First-principles data

VCrPtGa (space group F-43m) / r2SCAN meta-GGA / net magnetic moment 0.03 μB per atom
RbSn2IF4 (space group Amm2) / HSE06 hybrid DFT / computed band gap 3.58 eV
CdHgBaSb₂ (space group Pnma, orthorhombic) / r2SCAN meta-GGA / formation energy -0.59 eV per atom
BeLa₂SrO₅ (space group I4/mcm, tetragonal) / r2SCAN meta-GGA / density 6.23 g/cm³ / energy above competing phases 55 meV/atom / cohesive energy 6.42 eV/atom
In₂S₃ (space group Pmmn, orthorhombic) / DFT (PBE) / volume 30.3 Å³ per atom [measured: In2S3 (R-3c): volume = 21.83 Å³/atom (diffraction)]
CoBrCl (space group Cc, monoclinic) / r2SCAN meta-GGA / computed least direct gap 2.06 eV
Gd₄PbSe₃ (space group I4/mmm, tetragonal) / r2SCAN meta-GGA / bulk modulus 70 GPa
V2ReBr8 (space group C2/m) / r2SCAN+U / volume 28.0 Å³ per atom
Mn2FeTaO6 (space group P1), element: Mn / PBEsol+U+V (U and V by linear response) / largest moment of an atom by PBEsol+U+V 4.12 μB
MgNaSCl₇ (space group R3, rhombohedral) / HSE06 hybrid DFT / computed least direct gap 4.04 eV
Fe₂AgRbO₄ (space group P6₃22, hexagonal) / r2SCAN+U / formation energy -1.28 eV per atom
Co₃Ta₃B₂P (space group P6̄2m, hexagonal), compare: unasked / BEEF-vdW / formation energy in BEEF-vdW -0.636 eV per atom / spread of the formation energy over BEEF-vdW's ensemble 0.110 eV per atom
CrMn₃RbO₈ (space group P3̄m1, trigonal), element: Rb / a learned potential, harmonic, on a structure that the potential relaxed and DFT didn't / lowest optical phonon at Γ (negative if imaginary) by a learned potential 41 cm⁻¹ / highest phonon at Γ without the LO shift by a learned potential 628 cm⁻¹ / lowest phonon among the waves that double the cell (negative if imaginary) by a learned potential 19 cm⁻¹ / most imaginary phonon (negative, or 0 if there is none) by a learned potential 0 cm⁻¹ / top of the phonon spectrum by a learned potential 672 cm⁻¹ / mean phonon frequency by a learned potential 405 cm⁻¹
PdTaNbS6 (space group Cm) / rev-vdW-DF2 / formation energy -0.91 eV per atom
Tc₃N₂ (space group P3m1, trigonal) / r2SCAN meta-GGA / bulk modulus 340 GPa
Mn2Pd (space group Pnma) / r2SCAN meta-GGA / net magnetic moment 0.07 μB per atom
WScBa₂O₆ (space group R3̄m, rhombohedral) / r2SCAN+U / volume 13.8 Å³ per atom
LaMg3N3 (space group P63/m) / r2SCAN meta-GGA / formation energy -0.96 eV per atom
Mn₂NaF₆ (space group P4₂/mnm, tetragonal) / DFT (PBE) / net magnetic moment 1.00 μB per atom
GaNaBr₂Cl₂ (space group Cmcm, orthorhombic) / r2SCAN+rVV10 / formation energy -1.43 eV per atom
H₂PO₂Cl (space group P1, triclinic) / r2SCAN+D4 / density 1.84 g/cm³ / energy above competing phases 65 meV/atom
CoFe3O6 (space group R3) / DFT (PBE) / net magnetic moment 0.50 μB per atom
MoMn₂Ba₃O₉ (space group R3m, rhombohedral) / r2SCAN+U / density 5.89 g/cm³ / energy above competing phases 45 meV/atom
RbNb3O2N4 (space group Immm) / r2SCAN meta-GGA / net magnetic moment 0.00 μB per atom